DFT results

With GGA-PBE, we obtain for Hf3TiB4 in Cmmm a mean density of states in a window of roughly ±0.2 eV centred on E$_{F}$ of 0.531 states/eV per atom.
With GGA-PBE, we obtain for Sn$_{4}$Pt in Ccce (-3.6% (001) biaxial strain, out-of-plane dimension fixed) a mean density of states in a window of roughly ±0.2 eV centred on E$_{F}$ of 0.298 states/eV per atom.
Calculations on B2 HgLa with revPBE yield a mean density of states in a window of roughly ±0.2 eV centred on E$_{F}$ of 1.453 states/eV per atom and a Fermi velocity averaged over the Fermi surface of 3.219 10⁵ m/s.
With GGA-PBEsol, we obtain for VN in P-6m2 (on the lattice of NbN) (remark: doubtful) a mean density of states in a window of roughly ±0.2 eV centred on E$_{F}$ of 0.199 states/eV per atom.
With RPBE, we obtain for lanthanum monoarsenide in P6$_{3}$/mmc (initially NiAs-type) (remark: doubtful) a mean density of states in a window of roughly ±0.2 eV centred on E$_{F}$ of 0.067 states/eV per atom.
Calculations on TiSiC$_{2}$ in Pmm2 with rev-vdW-DF2 yield a mean density of states in a window of roughly ±0.2 eV centred on E$_{F}$ of 0.398 states/eV per atom and a Fermi velocity averaged over the Fermi surface of 4.678 10⁵ m/s.
Experiment gives FeScGe (P-62m) an ordered moment of 0.53 μB (for Fe, at 4 K, by neutron diffraction, on a single crystal). Calculations on FeScGe in P$\bar{6}$2m (+1.6% [0001] uniaxial strain) with GGA-PBE yield a mean density of states in a window of roughly ±0.2 eV centred on E$_{F}$ of 0.993 states/eV per atom, a spin polarization ratio near the Fermi energy of -51.40 %, a largest on-site spin moment of 1.982 μ_B, an E$_{strained}$ − E$_{unstrained}$ of 1.328 meV atom⁻¹ and a uniaxial stress (tension positive) of 1.752 GPa.
With GGA-PBE, we obtain for TiAl3-type Pd$_{3}$V (using the TaPd$_{3}$ cell parameters) a mean density of states in a window of roughly ±0.2 eV centred on E$_{F}$ of 0.871 states/eV per atom, a Fermi velocity averaged over the Fermi surface of 2.902 10⁵ m/s, a spin polarization ratio near the Fermi energy of 40.23 % and a largest on-site spin moment of 0.739 μ_B.
As measured, Sn (Fd-3m) has a C11 of 69 GPa (gray tin, 300 K), a C12 of 29 GPa (diamond) and a C44 of 36 GPa (gray tin (α), single crystal). As measured, Sn (tetragonal, I41/amd) has a shear modulus of 20.4 GPa (polycrystal) and a Young's modulus of 49.9 GPa. With GGA-PBE, we obtain for diamond cubic elemental tin a mean density of states in a window of roughly ±0.2 eV centred on E$_{F}$ of 0.086 states/eV per atom, a Hill shear modulus of 20.27 GPa, a Young's modulus E in the Hill approximation of 51.15 GPa, a C$_{11}$ of 54.86 GPa, a C$_{12}$ of 26.20 GPa and a C$_{44}$ of 25.57 GPa.
Calculations on Pb$_{2}$MnSr in P4/nmm with SCAN yield a mean density of states in a window of roughly ±0.2 eV centred on E$_{F}$ of 0.660 states/eV per atom and a largest on-site spin moment of 4.007 μ_B.
With GGA-PBE, we obtain for V$_{5}$C$_{2}$N$_{3}$ in R$\bar{3}$m a mean density of states in a window of roughly ±0.2 eV centred on E$_{F}$ of 0.749 states/eV per atom.
Calculations on WHfCGe in R3m (using the HfWCSi cell parameters) with GGA-PBE yield a mean density of states in a window of roughly ±0.2 eV centred on E$_{F}$ of 0.356 states/eV per atom and a Fermi velocity averaged over the Fermi surface of 4.412 10⁵ m/s.
With r2SCAN meta-GGA, we obtain for TiMo$_{3}$ in Pm$\bar{3}$n (remark: doubtful) a mean density of states in a window of roughly ±0.2 eV centred on E$_{F}$ of 1.018 states/eV per atom.
Calculations on Ti$_{4}$Si$_{3}$Ge in Cmmm with DFT-LDA yield a mean density of states in a window of roughly ±0.2 eV centred on E$_{F}$ of 0.569 states/eV per atom.
Calculations on ScTiN2 in Pmmn (+2% uniaxial strain along [010]) with GGA-PBE yield a mean density of states in a window of roughly ±0.2 eV centred on E$_{F}$ of 0.317 states/eV per atom, an E$_{strained}$ − E$_{unstrained}$ of 5.197 meV atom⁻¹ and a uniaxial stress (tension positive) of 7.825 GPa.
With r2SCAN meta-GGA, we obtain for CuPbSrO$_{3}$ in Imm2 (external pressure of 2.5 GPa) a mean density of states in a window of roughly ±0.2 eV centred on E$_{F}$ of 0.120 states/eV per atom.
Calculations on triiron silicide in Pm$\bar{3}$n with TPSS (remark: doubtful) yield a mean density of states in a window of roughly ±0.2 eV centred on E$_{F}$ of 0.750 states/eV per atom.
Calculations on MnCo$_{2}$Fe$_{3}$ in P$\bar{3}$m1 (+2% (10$\bar{1}$0) biaxial strain) with r2SCAN meta-GGA yield a mean density of states in a window of roughly ±0.2 eV centred on E$_{F}$ of 0.608 states/eV per atom, a spin polarization ratio near the Fermi energy of -53.42 % and a largest on-site spin moment of 2.950 μ_B.
Calculations on ZnCdCa in Ima2 with WC yield a mean density of states in a window of roughly ±0.2 eV centred on E$_{F}$ of 0.573 states/eV per atom.
With BLYP, we obtain for PbVO2S in P4/mmm a mean density of states in a window of roughly ±0.2 eV centred on E$_{F}$ of 0.292 states/eV per atom, a spin polarization ratio near the Fermi energy of 88.87 % and a largest on-site spin moment of 1.086 μ_B.
Calculations on SnCSi$_{6}$ in R3m (+1% (0001) biaxial strain) with GFN1-xTB (tight binding) yield a mean density of states in a window of roughly ±0.2 eV centred on E$_{F}$ of 0.249 states/eV per atom, an E$_{strained}$ − E$_{unstrained}$ of 1.798 meV atom⁻¹ and an average in-plane normal stress (+ tensile, − compressive) of 1.520 GPa.
Calculations on Cu$_{5}$Ca in P6/mmm with GGA-PBEsol yield a mean density of states in a window of roughly ±0.2 eV centred on E$_{F}$ of 0.407 states/eV per atom.
Calculations on Zn4ZrBi2As2 in P4/mmm with GGA-PBEsol yield a mean density of states in a window of roughly ±0.2 eV centred on E$_{F}$ of 0.406 states/eV per atom.
With GGA-PBE, we obtain for AgW in Pmma a mean density of states in a window of roughly ±0.2 eV centred on E$_{F}$ of 0.727 states/eV per atom and a Fermi velocity averaged over the Fermi surface of 4.262 10⁵ m/s.